With vdW-DF-cx, we obtain for Zr₆AgIn (Pm3̄) a volume of 21 Å³/atom.
Calculations on gahnite (ZnAl₂O₄) (-2.25% uniaxial deformation along [110]) with HSE06 hybrid DFT yield a volume of 9 Å³/atom. As measured, unstrained ZnAl2O4 (Fd-3m) has a volume of 9.44 Å³/atom (diffraction).
With r2SCAN meta-GGA, we obtain for Pb2SrS3 (Immm) a volume of 27 Å³/atom.
Calculations on Zr₂SiGeO₈ (I4̄m2) with PET-OMAD-S (machine-learned potential) yield a volume of 11 Å³/atom.
Calculations on In₂SnTe₄S (P1) with r2SCAN meta-GGA (remark: doubtful: it relaxed to a cell whose proportions differ from the given one's by over 8%) yield a volume of 40 Å³/atom.
With optB88-vdW, we obtain for Cu3Zn (P-6m2) a volume of 12 Å³/atom.
Calculations on CaRh₂GaSi (I4mm) (under 10 GPa) with optB88-vdW yield a volume of 16 Å³/atom.
Calculations on Mg4SiGeO8 (P3m1) with rigid-ion Morse (force field) yield a volume of 11 Å³/atom.
Calculations on TlHgRhI6 (P312) with r2SCAN meta-GGA yield a volume of 40 Å³/atom.
Calculations on Y₂S₃ (Fddd) with DFT (PBEsol) yield a volume of 25 Å³/atom. Experimentally, Y2S3 (P21/m) has a volume of 23.57 Å³/atom (293 K, diffraction).
Calculations on ZnPInS₄ (Imma) with DFT (PBEsol) yield a volume of 20 Å³/atom.
With DFT (PBEsol), we obtain for TaZr₃CN₃ (P4mm) a volume of 12 Å³/atom.
Calculations on Sc2TiO5 (Cmcm) with PET-OMat-S (machine-learned potential) yield a volume of 13 Å³/atom.
With MS2, we obtain for LiScCuAl (F-43m) a volume of 15 Å³/atom.
Calculations on MoSi2-type Au₂Al with r2SCAN meta-GGA yield a volume of 16 Å³/atom.
With DFT-LDA, we obtain for MoGeSi (Cmmm) a volume of 14 Å³/atom.